{"formula": "IrPt3Rh4", "sg": "R-3m", "case": "at 1.5 GPa", "xc": "HSE03", "V/N [Å³/atom]": 14.1}
{"formula": "Sr3Al2S6", "sg": "I4/mmm", "xc": "HSE06 hybrid DFT", "conduction-band effective mass [m₀]": 0.40}
{"formula": "Si7C", "sg": "I-42m", "case": "at 10 GPa", "xc": "HSE06 hybrid DFT", "calculated band gap Eg [eV]": 0.87}
{"formula": "Ta6PtAg", "sg": "Pm-3", "xc": "GGA-PBEsol", "remark": "doubtful", "total EPC strength λ": 2.179, "mean free path of electrons at 300 K [nm]": 0.877}
{"formula": "rock-salt strontium monoxide", "sg": "Fm-3m", "experiment": "static permittivity = 13.3 (273 K, at 2 MHz)", "xc": "GGA-PBEsol", "static dielectric constant κ": 19.8}
{"formula": "NbVN", "sg": "P4/nmm", "xc": "r2SCAN meta-GGA", "ρ_calc [g/cc]": 7.507, "mean nearest-neighbor separation [angstrom]": 2.101, "cell length a [angstrom]": 3.067, "unit-cell edge length c [angstrom]": 7.424, "first-shell ⟨d⟩ at the V site [angstrom]": 2.059}
{"formula": "HfSn2PtS8", "sg": "C2/m", "case": "(100) plane strained biaxially by +1.5%", "xc": "HSE06 hybrid DFT", "V/N [Å³/atom]": 23.1}
{"formula": "IrSb3", "sg": "Im-3", "experiment": "thermal conductivity = 16 W/(m K) (300 K)", "xc": "PET-MAD-S 1.6 (machine-learned potential)", "mean κ_lat (T = 300 K) [W/mK]": 13.07, "lattice thermal conductivity (κxx + κyy + κzz)/3 at 300 K with one isotope per element [W/mK]": 13.17}
{"formula": "NbVW2", "sg": "Fm-3m", "xc": "r2SCAN meta-GGA", "calculated band gap Eg [eV]": 0.00}
{"formula": "La2TlO4F", "sg": "C2/m", "xc": "SevenNet-0 (machine-learned potential)", "bulk modulus K [GPa]": 99}
{"formula": "RhPSe", "sg": "P213", "xc": "DFT-LDA", "formation enthalpy [eV atom⁻¹]": -0.74}
{"formula": "AlNbO4", "sg": "F-43m", "case": "at 6 GPa", "xc": "r2SCAN meta-GGA", "V/N [Å³/atom]": 22.4}
{"formula": "Mo2S2SeTe", "sg": "Cm", "xc": "r2SCAN+D3(BJ)", "remark": "without LO-TO splitting", "highest optical phonon frequency at Γ [cm-1]": 432}
{"formula": "Ti2InO", "sg": "P63/mmc", "xc": "MACE-MPA-0 (machine-learned potential)", "remark": "without LO-TO splitting", "highest optical phonon frequency at Γ [cm-1]": 376}
{"formula": "Heusler TiCu2Al", "case": "+3% strain along [110], no Poisson relaxation", "xc": "DFT-LDA", "density of electronic states g(E) within roughly 0.2 eV on either side of the Fermi level [states/eV per atom]": 0.421, "avg. Fermi velocity vF [10⁵ m/s]": 4.979, "E(ε) − E(0) [meV atom⁻¹]": 9.769, "applied uniaxial stress (σ > 0 for tension) [GPa]": 7.752}
{"formula": "ZrAgGa", "sg": "C2/m", "xc": "r2SCAN+D3(BJ)-ATM", "density of electronic states g(E) within roughly 0.2 eV on either side of the Fermi level [states/eV per atom]": 0.557}
{"formula": "Ba3SrHf2Se4S4", "sg": "P1", "xc": "GGA-PBEsol", "bulk modulus K [GPa]": 31}
{"formula": "tungstia", "sg": "P-421m", "case": "(001) plane strained biaxially by +0.75%", "xc": "MACE-MPA-0 (machine-learned potential)", "remark": "doubtful; without LO-TO splitting", "highest optical phonon frequency at Γ [cm-1]": 966}
{"formula": "Ba2Ag2S2Se", "sg": "C2/m", "xc": "GGA-PBEsol", "remark": "doubtful", "static dielectric constant κ": 13.3}
{"formula": "Hf3NiIr2Cu3Al3", "sg": "Imm2", "xc": "DFT-LDA", "remark": "doubtful: it includes the strain energy of another functional's geometry", "formation enthalpy [eV atom⁻¹]": -0.62}
{"formula": "BeZnSe2", "sg": "Pna21", "case": "at 6 GPa", "xc": "HSE06 hybrid DFT", "calculated lowest direct bandgap [eV]": 3.931}
{"formula": "VMn3Ge2C2", "sg": "P3m1", "xc": "GGA-PBEsol", "bulk modulus K [GPa]": 193}
{"formula": "TiNbSiC", "sg": "P63mc", "xc": "HSE06 hybrid DFT", "formation enthalpy [eV atom⁻¹]": -0.80}
{"formula": "AuGaSe2", "sg": "P42/m", "case": "(110) plane strained biaxially by +1%", "xc": "GGA-PBEsol", "E(ε) − E(0) [meV atom⁻¹]": 0.600, "average in-plane stress (σxx + σyy)/2 (tensile > 0) [GPa]": 0.327}